With HSE06, we obtain for MnSe (space group P-3m1, trigonal) (+2% equibiaxial strain in (0001), other strain components zero) a theoretical smallest direct gap of 2.735 eV, a largest spin moment on one atom of 4.444 μB and a median energy of the optical transitions of 6.339 eV. As measured, MnSe (F-43m) has a band gap of 3.4 eV (film).

With M06-HF, we obtain for AgAuIn2Te4 (space group I-42m) a theoretical smallest direct gap of 5.055 eV.

With HSE06, we obtain for Tl₃VO₄ (space group Imm2, orthorhombic) a theoretical smallest direct gap of 3.441 eV.

With PBE0, we obtain for InAl5SbAs5 (space group P3m1) (at 4 GPa) a theoretical smallest direct gap of 1.997 eV and a median energy of the optical transitions of 5.659 eV.